DFT results

## In5GaNAs5 [Cm], under 2 GPa pressure
r²SCAN results
lattice constant a: 21.17 Å
b lattice parameter: 4.095 Å
lattice parameter c: 7.146 Å
mass density: 5.877 g cm⁻³
mean NN distance: 2.403 Å
minimum first-shell coordination distance d_min of In: 2.218 Å

## Al7As4Sb3 [R3], +2.4% uniaxial strain parallel to [0001]
LDA results
me*: 0.35 mₑ

## Mg2Co2Si [P4/mbm]
SevenNet-l3i5 (machine-learned potential) results
isotropic shear modulus μ (Hill approximation): 33.23 GPa
Young's modulus (Voigt–Reuss–Hill average): 90.09 GPa
second-order elastic constant C11: 153.4 GPa
second-order elastic constant C12: 121.4 GPa
second-order elastic constant C13: 59.18 GPa
second-order elastic constant C33: 158.2 GPa

## Cd2CrAlO5 [Ima2]
r²SCAN results
net magnetization: 0.33 μB per atom

## Au2CdGeTe4 [Amm2]
PBEsol+D3(BJ) results
DOS near EF (about ±0.2 eV): 0.452 states/eV per atom

## CaRhC [P42/mmc]
RPA@r²SCAN results
ΔHf: 0.00 eV/atom

## TaNbCo3Cu [R3m]
HSEsol results
calculated band gap: 0.00 eV

## In6PSb5 [Pmmm]
GGA-PBEsol results
remark: doubtful
reflectance R at λ = 589 nm: 74.16 %
refractive index at 589 nm: 3.032
optical constant k at λ = 589 nm: 5.540
optical constant k at λ = 193 nm: 2.076

## LaCuSe3 [R-3c]
AM05 results
DOS near EF (about ±0.4 eV): 0.407 states/eV per atom

## AlB2-type ZrB2 [P6/mmm], +1% uniaxial strain along [0001]
LDA results
average volume per atom: 9.9 Å^3/atom
measured: unstrained ZrB2 (P6/mmm): volume 10.18 Å³/atom (diffraction)

## Ba2CaS3 [P-3m1]
r²SCAN results
isotropic shear modulus μ (Hill approximation): 28.75 GPa
Young's modulus (Voigt–Reuss–Hill average): 72.11 GPa
second-order elastic constant C11: 81.77 GPa
second-order elastic constant C12: 28.28 GPa
second-order elastic constant C13: 34.28 GPa

## OsS2Br12 [C2/m]
rVV10 results
average volume per atom: 31.4 Å^3/atom